DFT results

According to SevenNet-l3i5 (machine-learned potential), InAl4Sb5 [Cm] has a shear modulus (VRH average) of 16.08 GPa, a Hill-averaged Young's modulus of 42.96 GPa, a ν_VRH of 0.335, an empirically estimated Vickers hardness of 2.429 GPa, a polycrystalline P-wave velocity of 3.842 km s⁻¹ and a S-wave velocity of the polycrystalline material of 1.913 km s⁻¹.
Experimentally, SiC (F-43m) has a shear modulus of 168 GPa (β, single crystal, unrelaxed, resolved on {111}<110> slip system, from measured elastic constants), a Young's modulus of 410 GPa (3C, polycrystal), a Poisson's ratio of 0.16 (β, cubic, polycrystal, chemical vapor deposited) and a Vickers hardness of 26 GPa (β). According to PBE, 3C-SiC [F-43m] has a shear modulus (VRH average) of 186.9 GPa, a Hill-averaged Young's modulus of 433.6 GPa, a relative total energy (P3m1 phase taken as zero) of -0.39 meV per atom, a ν_VRH of 0.160 and an empirically estimated Vickers hardness of 28.23 GPa.
Measurements on GaAs (F-43m) find a shear modulus of 46.6 GPa and a Young's modulus of 116 GPa. According to MACE-MPA-0 (machine-learned potential), wurtzite GaAs [P63mc] has a shear modulus (VRH average) of 31.75 GPa, a Hill-averaged Young's modulus of 82.07 GPa, an elastic tensor component C11 of 110.8 GPa, an elastic tensor component C12 of 50.30 GPa, an elastic tensor component C13 of 32.56 GPa and an elastic tensor component C33 of 140.6 GPa.
According to PET-OMAD-S (machine-learned potential), Hf2TiC3 [P-3m1] has a shear modulus (VRH average) of 167.5 GPa, a Hill-averaged Young's modulus of 404.3 GPa, an elastic tensor component C11 of 449.1 GPa, an elastic tensor component C12 of 118.5 GPa, an elastic tensor component C13 of 126.8 GPa and an elastic tensor component C33 of 424.2 GPa.
According to PET-OMat-S (machine-learned potential), Bi2SbTe3 [P-3m1] has a shear modulus (VRH average) of 20.56 GPa, a Hill-averaged Young's modulus of 53.64 GPa, an elastic tensor component C11 of 87.93 GPa, an elastic tensor component C12 of 48.41 GPa, an elastic tensor component C13 of 31.44 GPa and an elastic tensor component C33 of 46.52 GPa.
At the r2SCAN level, KSnP [P6_3mc] (in the KSnAs lattice) shows a shear modulus (VRH average) of 17.41 GPa, a Hill-averaged Young's modulus of 41.62 GPa, an elastic tensor component C11 of 53.65 GPa, an elastic tensor component C12 of 10.68 GPa and an elastic tensor component C13 of 10.69 GPa.
At the PBE level, Mg2Cd2Se3Te [Cm] shows a shear modulus (VRH average) of 14.79 GPa, a Hill-averaged Young's modulus of 39.70 GPa, a ν_VRH of 0.342, a polycrystalline P-wave velocity of 3.731 km s⁻¹ and a S-wave velocity of the polycrystalline material of 1.829 km s⁻¹.
At the SevenNet-l3i5 (machine-learned potential) level, ZrW3C4 [R-3m] shows a shear modulus (VRH average) of 61.17 GPa, a Hill-averaged Young's modulus of 172.0 GPa, an elastic tensor component C11 of 387.7 GPa, an elastic tensor component C12 of 240.7 GPa, an elastic tensor component C13 of 277.6 GPa and an elastic tensor component C33 of 384.5 GPa.
According to PET-OMat-S (machine-learned potential), Cd2AsBr [R3m] has a shear modulus (VRH average) of 8.04 GPa, a Hill-averaged Young's modulus of 21.32 GPa, an elastic tensor component C11 of 55.85 GPa, an elastic tensor component C12 of 29.73 GPa, an elastic tensor component C13 of 7.98 GPa and an elastic tensor component C33 of 18.75 GPa.
According to PET-OMat-S (machine-learned potential), PtIrGe [F-43m] has a shear modulus (VRH average) of 69.37 GPa, a Hill-averaged Young's modulus of 186.5 GPa, an elastic tensor component C11 of 286.8 GPa, an elastic tensor component C12 of 189.7 GPa, an elastic tensor component C13 of 121.7 GPa and an elastic tensor component C33 of 355.8 GPa.
In the lab, unstrained WN (phase not stated) shows a Young's modulus of 390 GPa (single crystal). At the PET-OMat-S (machine-learned potential) level, WN (tungsten mononitride) [P-6m2] (in the NbN lattice) shows a shear modulus (VRH average) of 88.32 GPa, a Hill-averaged Young's modulus of 237.8 GPa, an elastic tensor component C11 of 416.6 GPa, an elastic tensor component C12 of 119.3 GPa, an elastic tensor component C13 of 201.7 GPa and an elastic tensor component C33 of 475.0 GPa.
At the LDA level, HfS2 [Pa-3] shows a shear modulus (VRH average) of 40.93 GPa, a Hill-averaged Young's modulus of 110.8 GPa, an energy difference ΔE with respect to the octahedral 1T phase of 264.3 meV per atom, a ν_VRH of 0.354 and a polycrystalline P-wave velocity of 5.129 km s⁻¹.
At the MACE-MPA-0+D3(BJ) (machine-learned potential) level, Al2NP [R3m] shows a shear modulus (VRH average) of 51.18 GPa, a Hill-averaged Young's modulus of 133.7 GPa, an elastic tensor component C11 of 172.2 GPa, an elastic tensor component C12 of 76.45 GPa, an elastic tensor component C13 of 71.48 GPa and an elastic tensor component C33 of 268.8 GPa.
At the rVV10 level, GeSnS3Se [P3m1] (on the lattice of ZrSnS3Se) shows a shear modulus (VRH average) of 14.83 GPa, a Hill-averaged Young's modulus of 37.08 GPa, an elastic tensor component C11 of 86.39 GPa, an elastic tensor component C12 of 31.02 GPa, an elastic tensor component C13 of 9.94 GPa and an elastic tensor component C33 of 18.17 GPa.
At the SevenNet-l3i5 (machine-learned potential) level, Pd2Ni6GeSi3 [Pm] shows a shear modulus (VRH average) of 36.35 GPa, a Hill-averaged Young's modulus of 101.0 GPa, a ν_VRH of 0.389, a polycrystalline P-wave velocity of 4.950 km s⁻¹, a S-wave velocity of the polycrystalline material of 2.111 km s⁻¹ and a Debye temperature ΘD from the average sound velocity of 308.2 K.
At the PET-OMAD-S+D3(BJ) (machine-learned potential) level, LiGaS2 (lithium gallium disulfide) [P2_1] shows a shear modulus (VRH average) of 19.73 GPa, a Hill-averaged Young's modulus of 51.89 GPa, a highest Γ-point phonon frequency of the simulation cell of 457.8 cm-1, a ΔE vs. Pna21 order of 47.00 meV per atom, a ν_VRH of 0.315 and a polycrystalline P-wave velocity of 4.886 km s⁻¹.
According to MACE-MPA-0 (machine-learned potential), Pt2In3Ga [P-4m2] has a shear modulus (VRH average) of 22.12 GPa, a Hill-averaged Young's modulus of 61.01 GPa, an elastic tensor component C11 of 118.3 GPa, an elastic tensor component C12 of 63.62 GPa, an elastic tensor component C13 of 71.02 GPa and an elastic tensor component C33 of 109.5 GPa.
According to MACE-MPA-0 (machine-learned potential), In2SeS [Pmn2_1] has a shear modulus (VRH average) of 11.30 GPa, a Hill-averaged Young's modulus of 28.59 GPa, a ν_VRH of 0.266, a polycrystalline P-wave velocity of 2.601 km s⁻¹, a S-wave velocity of the polycrystalline material of 1.470 km s⁻¹ and a Debye temperature ΘD from the average sound velocity of 162.1 K.
At the PET-MAD-S 1.6+D3(BJ) (machine-learned potential) level, Cd2Hg2S3Se [Pmm2] shows a shear modulus (VRH average) of 12.48 GPa, a Hill-averaged Young's modulus of 34.90 GPa, a ν_VRH of 0.398, a polycrystalline P-wave velocity of 3.410 km s⁻¹, a S-wave velocity of the polycrystalline material of 1.402 km s⁻¹ and a Debye temperature ΘD from the average sound velocity of 159.1 K.
According to MACE-MPA-0 (machine-learned potential), Na2SbNbO6 [P4/mmm] has a shear modulus (VRH average) of 101.1 GPa, a Hill-averaged Young's modulus of 251.8 GPa, an elastic tensor component C11 of 353.6 GPa, an elastic tensor component C12 of 64.11 GPa, an elastic tensor component C13 of 66.16 GPa and an elastic tensor component C33 of 383.2 GPa.
At the MACE-MPA-0 (machine-learned potential) level, LiLaSb2O7 [I-4m2] shows a shear modulus (VRH average) of 33.48 GPa, a Hill-averaged Young's modulus of 85.97 GPa, an elastic tensor component C11 of 185.8 GPa, an elastic tensor component C12 of 10.69 GPa, an elastic tensor component C13 of 41.41 GPa and an elastic tensor component C33 of 74.32 GPa.
According to PBE, MgMnS2 [P-4m2] has a shear modulus (VRH average) of 18.60 GPa, a Hill-averaged Young's modulus of 50.19 GPa, a highest Γ-point phonon frequency of the simulation cell of 338.4 cm-1, a largest atomic spin magnetic moment of 3.935 μ_B, a ν_VRH of 0.349 and a polycrystalline P-wave velocity of 5.439 km s⁻¹.
At the PET-OMat-S+D3(BJ) (machine-learned potential) level, ZnGaAlSe4 [I-4] shows a shear modulus (VRH average) of 27.32 GPa, a Hill-averaged Young's modulus of 67.72 GPa, an elastic tensor component C11 of 63.22 GPa, an elastic tensor component C12 of 30.45 GPa, an elastic tensor component C13 of 33.53 GPa and an elastic tensor component C33 of 69.34 GPa.
At the PBEsol level, omeiite (OsAs2) [Pnnm] shows a shear modulus (VRH average) of 127.7 GPa, a Hill-averaged Young's modulus of 311.9 GPa, a ν_VRH of 0.221, a polycrystalline P-wave velocity of 5.652 km s⁻¹ and a S-wave velocity of the polycrystalline material of 3.383 km s⁻¹.